Computed values

Formula; Symmetry; System; Functional; Remark; Result; lab value
ZrTiAs2; P-3m1; -; DFT (PBEsol); -; "density of states within about 0.2 eV of the Fermi level 0.371 states/eV per atom; shear modulus (Hill average) 73.74 GPa; Young's modulus (Hill average) 185.9 GPa; elastic constant C11 190.7 GPa; elastic constant C12 87.24 GPa; elastic constant C13 98.90 GPa"; -
In4Ga2P3Sb3; P1; Al substituting for In (site 2 of 2), 1 in 8; MS-B86bl; doubtful: it includes the strain energy of another functional's geometry; substitution energy -0.42 eV; -
Cl6 Cs2 Na1 Ti1; -; thin (110)-oriented layer, t ≈ 11 Å, outermost Cl atoms replaced with F; r2SCAN meta-GGA; -; largest spin moment on one atom 0.893 μB; -
Ba1 Nb7 O9; P4/mmm, tetragonal; C_O center (site 3 of 4), 5.56% C doping; r2SCAN meta-GGA; -; density of states within about 0.4 eV of the Fermi level 0.225 states/eV per atom; -
Mg12 Sc1; I4/mmm, tetragonal; -; r2SCAN meta-GGA; -; formation energy 0.04 eV per atom; -
Cr2 Mn1 Se4; P-1, triclinic; neutral Se_i center, supercell size: 28 atoms; AM05; doubtful; "net spin moment of the cell 0.437 μB; largest spin moment on one atom 3.721 μB"; -
Hf1 N2 Zn1(1 1 0) surface; I-42d, tetragonal; 8.3 Å thin film; r2SCAN meta-GGA; -; surface energy 1.84 J/m²; -
La2ZnN2; I4/mmm; C substituting for N, 1 in 10; r2SCAN meta-GGA; -; "lattice constant a 3.795 Å; lattice constant c 12.72 Å; mean distance from the doped site to its nearest neighbour 1.894 Å; change in volume per atom 1.351 %"; -
Al4 Ca1 Mg4 N8 Sr1; P1, triclinic; -; r2SCAN meta-GGA; -; formation energy -1.32 eV per atom; -
Nb4Sn3; I4/mmm; Al substituting for Sn (14-fold site), 1 in 15; PET-OMat-S (machine-learned potential); -; substitution energy -0.23 eV; -
Ba2CoB2O6; C2/m; -; HSE06 hybrid DFT; not the ground state; "lattice constant a 9.475 Å; lattice constant b 5.250 Å; lattice constant c 6.328 Å; density 5.372 g/cm³; mean distance to the nearest neighbour 1.689 Å; β of the conventional cell 117.6 °"; a = 11.978, b = 5.326, c = 10.322 Å (single crystal, 296 K, single-crystal X-ray diffraction, on the paper's own axes)
Ag6InSn; P-6m2; -; r2SCAN meta-GGA; -; "lattice constant a 5.971 Å; lattice constant c 4.816 Å"; -
Br1 H2 I3 Y2; P3m1, trigonal; neutral V_I center (site 1 of 3), supercell size: 32 atoms; DFT-LDA; -; "calculated widest gap near the Fermi level 1.838 eV; calculated gap between filled and empty levels 0.429 eV"; -
VCoSi; F-43m; -; SCAN; -; calculated band gap 0.85 eV; -
LaCoN3; P-1; neutral Co vacancy, 30-atom cell; PBEsol+SOC; -; "net spin moment of the cell 0.999 μB; largest spin moment on one atom 0.870 μB; largest orbital moment on one atom, in size 0.055 μB"; -
In4 Sb1 Se3(1 0 0) surface; I4/mmm, tetragonal; 14.7 Å thin film; DFT (PBEsol); -; work function 4.20 eV; -
Mo1 S2 Te2 W1; Pm, monoclinic; -; GW (G₀W₀@r²SCAN); -; "calculated widest gap near the Fermi level 0.965 eV; calculated gap between filled and empty levels 0.965 eV"; -
Cl5 Cs2 Tl1; I4mm, tetragonal; -; SOGGA; doubtful: it includes the strain energy of another functional's geometry; formation energy -1.40 eV per atom; -
Fe1 Pd1 Pt3; Cm, monoclinic; -; EAM (force field); -; "shear modulus (Hill average) 71.70 GPa; Young's modulus (Hill average) 197.9 GPa; highest zone-centre vibration of the computed cell 207.7 cm⁻¹; energy of mixing from FePt4 and FePd4 in the I4/m structure 13.27 meV/atom; Poisson's ratio (Hill average) 0.380; longitudinal speed of sound in a polycrystal 4.582 km/s"; -
Pb6 S2 Se3 Te1; P-3m1, trigonal; neutral V_S center, supercell size: 36 atoms; HSE06 hybrid DFT; -; "mean outward shift of the defect site's first shell of neighbours -0.041 Å; largest shift of a host atom 0.083 Å"; -
Hf1 Mo1 N2; P-6m2, hexagonal; -; DFT (PBEsol); -; density of states within about 0.4 eV of the Fermi level 0.445 states/eV per atom; -
Ti4Fe5Al; P4/mmm; neutral Fe vacancy (next to 6 Fe and 8 Ti), 40-atom cell, from the pure elements; DFT (PBEsol); -; formation energy 2.31 eV; -
Co3Ni; R-3m; (11-20) surface, 4.9 Å film; r2SCAN meta-GGA; -; "density of states within about 0.2 eV of the Fermi level 0.859 states/eV per atom; spin polarisation near the Fermi level -63.12 %; largest spin moment on one atom 2.063 μB"; -
Sc4Pt2CuZn; R-3m; (11-20) surface, 11.5 Å film; r2SCAN meta-GGA; -; "mean distance to the nearest neighbour 2.739 Å; distance between the film's outermost nuclei 9.415 Å; shortest distance between two atoms 2.601 Å"; -
PtSbAs; P21/c; -; r2SCAN meta-GGA; -; shortest distance between two atoms 2.516 Å; -
Ba2 Cu1 Pt1 Sb2; P-6m2, hexagonal; neutral C_i center, supercell size: 24 atoms; r2SCAN meta-GGA; -; density of states within about 0.4 eV of the Fermi level 0.309 states/eV per atom; -
AuIn; P63/mmc; (10-10) surface, 14.9 Å film; DFT (PBEsol); -; surface energy 0.71 J/m²; -
F1 La1 O3 Se1; P-1, triclinic; -; HSEsol; -; mean electron effective mass 2.58 electron masses; -
Ge3 Mo1 Si3 W2; Cm, monoclinic; neutral V_Si center (next to 3 Ge, 2 Mo, 2 Si and 3 W), 27-atom cell, μi = μi(pure element); optB88-vdW; doubtful: it includes the strain energy of another functional's geometry; formation energy 1.60 eV; -
Ti2TaNi; P4/mmm; -; r2SCAN meta-GGA; -; "lattice constant a 2.927 Å; lattice constant c 7.245 Å; density 8.970 g/cm³; mean distance to the nearest neighbour 2.680 Å; shortest distance between two atoms 2.603 Å"; -
Hf2 Ni1 Zr1(1 1 0) surface; P4/mmm, tetragonal; 4.5 Å thin film; r²SCAN+rVV10; -; density of states within about 0.2 eV of the Fermi level 0.984 states/eV per atom; -
Ir1 Ni1 O4; -; thin (001)-oriented layer, ~10 Å thick, indexed on the ordered crystal's axes; MS1; -; "density of states within about 0.2 eV of the Fermi level 0.487 states/eV per atom; spin polarisation near the Fermi level 16.86 %; largest spin moment on one atom 1.058 μB"; -